Ca6N3HCl2 (P-3m1) by r2SCAN+rVV10 → volume 17.7 Å³/atom
lanthanum yttrium oxide (Ibca) by DFT-r2SCAN → volume 16.6 Å³/atom
VMo7 (P4/mmm) by DFT-r2SCAN → volume 15.3 Å³/atom
In12Ta(PF6)11F6 (P-3m1) by DFT-r2SCAN → volume 15.2 Å³/atom
Co2Se2ICl (Pmm2) by r2SCAN+rVV10 → volume 21.4 Å³/atom
VNi6Al (Fm-3m) by r2SCAN+rVV10 → volume 10.8 Å³/atom
CaMg15In8P8N32 (P1) by r2SCANh → volume 12.0 Å³/atom
CdZr(AsO4)2 (C2/m) by r2SCAN+rVV10 → volume 13.7 Å³/atom
HoPdAs (Pnma) by DFT-r2SCAN → volume 18.9 Å³/atom
Zr4Zn2O (C2/m) by DFT-r2SCAN → volume 17.6 Å³/atom
tetragonal barium molybdate by r2SCANh → volume 16.7 Å³/atom [experiment: volume = 16.67 Å³/atom (298 K, diffraction)]
langasite-type BNGS by DFT-r2SCAN → volume 14.3 Å³/atom
LaNiBiO (P4/nmm) by DFT-r2SCAN → volume 20.2 Å³/atom
LiHC2O2 (P-1) by r2SCAN+rVV10 → volume 9.5 Å³/atom [experiment: volume = 9.79 Å³/atom (120 K, diffraction)]
In7IrAs8S32 (I-4) by r2SCAN+rVV10 → volume 25.1 Å³/atom
LaZn2PN4 (I-42m) by DFT-r2SCAN → volume 11.9 Å³/atom
Ca4Ru6O19 (I23) by DFT-r2SCAN → volume 12.9 Å³/atom
KNd2CuS4 (Cmcm) by DFT-HSE06 → volume 24.8 Å³/atom [experiment: volume = 24.27 Å³/atom (diffraction)]
BaW31 (Fm-3m) by DFT-PBEsol → volume 15.9 Å³/atom
OsPdAl2 (P4/mmm) by DFT-r2SCAN → volume 13.8 Å³/atom
MnNb4S8 (P63/mmc) by DFT-r2SCAN → volume 18.8 Å³/atom [experiment: volume = 18.39 Å³/atom (diffraction)]
VRhAs (Pnma) by DFT-r2SCAN → volume 14.7 Å³/atom
Pb7HgTi12O32 (Cm) by HSE06+D3 → volume 13.2 Å³/atom
MgNiMn3O8 (P63mc) by r2SCAN+U → volume 10.1 Å³/atom
strontium orthosilicate (Pnma) by DFT-HSE06 → volume 16.1 Å³/atom
bromellite (beryllium oxide) by DFT-HSE06 → volume 6.8 Å³/atom [experiment: volume = 6.90 Å³/atom (diffraction)]
Rb3NaPb4 (Cmcm) by r2SCAN+rVV10 → volume 40.4 Å³/atom
zinc peroxide (Pa-3) by DFT-r2SCAN → volume 9.6 Å³/atom
Rb2Pb2Te3 (C2/c) by r2SCAN+rVV10 → volume 40.4 Å³/atom
Ba24CrHf5O36 (P-1) by r2SCANh → volume 18.0 Å³/atom
AgFeMo2O8 (C2/m) by r2SCAN+rVV10 → volume 14.4 Å³/atom
α-hafnium molybdate by r2SCAN+U → volume 16.1 Å³/atom